Simulation summary

* GaInSTe in Pmn21, no. 31, +1.5% uniaxial strain along [100]: RPBE calculated minimum vertical band gap 0.998 eV
* magnesium zinc oxide MgZn2O3 in P3m1, no. 156, +1.5% biaxial strain in the (10-10) plane: LDA calculated minimum vertical band gap 1.363 eV; vs experimental value: MgZn2O3 (alloy, P63mc): band gap 3.99 eV (film, optical transmission)